Formula  Symmetry  System  Functional  Remark  Result  observed
trigonal VW2S4Te2  P3m1  -  rev-vdW-DF2  -  atomic volume 21 Å³ per atom  -
monoclinic CdAg2SiS2Se2  C2  -  MGGAC  -  hole eff. mass (directional harmonic avg.) 1.147 m0  -
tetragonal PtCo2Hf2  P4/mbm  -  r2SCAN  -  calculated energy gap 0.0 eV  -
monoclinic LiScBaTe3  P21/m  -  WC  doubtful: it includes the strain energy of another functional's geometry  E_f -1.4 eV per atom  -
rhombohedral Ta5TiGe3  R3  ε_biax = +0.8% in the (0001) plane  HISS  -  mean density of states in a window of roughly ±0.2 eV centred on EF 0.323 states/eV per atom; energy relative to the unstrained structure 1.015 meV/atom; mean biaxial stress (tension positive) 1.230 GPa  -
TaP  Cmcm  +1% biaxial strain in the (001) plane  LDA  -  atomic volume 15 Å³ per atom  -
hexagonal GaInS3  P61  ε_biax = +2% in the (0001) plane  r2SCAN  -  atomic volume 25 Å³ per atom  -
rhombohedral CdRh3La2  R-3m  -  PET-MAD-S 1.6 (machine-learned potential)  -  K0 104 GPa  -
tetragonal InPt2Cr  P4/mmm  -  PET-OMat-S (machine-learned potential)  -  G_Hill 63.01 GPa; polycrystalline Young's modulus (Hill) 164.8 GPa; max. Γ phonon freq. (computed cell) 214.1 cm^-1; isotropic Poisson ratio (VRH) 0.308; polycrystalline longitudinal sound velocity 4.025 km s⁻¹; speed of sound (shear waves, polycrystal) 2.119 km s⁻¹  -
MgIn2GeN4  I-42m  -  PBEsol  -  electron effective mass 0.11 m0  -
Rb2VBr5  I4mm  -  WC  -  magnetic moment per atom 0.2 μ_B/atom  -
monoclinic ZnCuS2O8  C2/m  ε_biax = +2.25% in the (001) plane  PBEsol  -  mean density of states in a window of roughly ±0.4 eV centred on EF 0.194 states/eV per atom; DOS spin polarization near EF -66.48 %; max. atomic spin moment ms 0.632 Bohr magnetons; energy relative to the unstrained structure 5.525 meV/atom; mean biaxial stress (tension positive) 3.466 GPa  -
monoclinic Cd3MnMg4S4Te4  Cm  uniaxial strain ∥ [010]: +4.5%  TPSSh  -  magnetic moment per atom 0.3 μ_B/atom  -
tetragonal Cu3IrSc4  P4/mmm  -  MACE-MPA-0 (machine-learned potential)  -  atomic volume 17 Å³ per atom  -
cubic MoSrS3  Pm-3m  pressurized to 3 GPa  BEEF-vdW  -  atomic volume 21 Å³ per atom  -
tetragonal Al4CoRu2  P4/mmm  -  PBEsol  -  mean density of states in a window of roughly ±0.2 eV centred on EF 0.293 states/eV per atom; G_Hill 85.39 GPa; polycrystalline Young's modulus (Hill) 219.4 GPa; second-order elastic constant C11 297.9 GPa; second-order elastic constant C12 100.1 GPa; second-order elastic constant C13 110.5 GPa  -
tetragonal ZnAg2Ba2O2S2  I4/mmm  -  r2SCAN+D3(BJ)  -  hole eff. mass (directional harmonic avg.) 0.750 m0  -
triclinic C10H9N3  P-1  pressurized to 0.5 GPa  PET-OMAD-S+D3(BJ) (machine-learned potential)  -  atomic volume 9 Å³ per atom  C10H9N3 (P-1) at ambient pressure: volume 10.40 Å³/atom (200 K, diffraction)
cubic AlNi4U  F-43m  ε_biax = +3% in the (001) plane  HSE06  -  atomic volume 13 Å³ per atom  -
tetragonal Al2Pd2La  P4/nmm  biaxially strained by +1.5% in the (001) plane, cell otherwise fixed  PBEsol  -  lowest ω_opt(Γ) (< 0 if imaginary) 48.11 cm^-1  -
orthorhombic GeH2ClI  Pna21  pressurized to 2 GPa  SevenNet-0+D3(BJ) (machine-learned potential)  doubtful: it relaxed to a cell whose proportions differ from the given one's by over 8%  atomic volume 21 Å³ per atom  -
hexagonal GaInHf4N2  P-6m2  -  PBEsol  -  E_f -1.2 eV per atom  -
CrCo  Pm-3m  -  PBEsol  doubtful  atomic volume 11 Å³ per atom  -
tetragonal InLi2BS4  I-4  -  optPBE-vdW  doubtful  hole eff. mass (directional harmonic avg.) 1.250 m0  -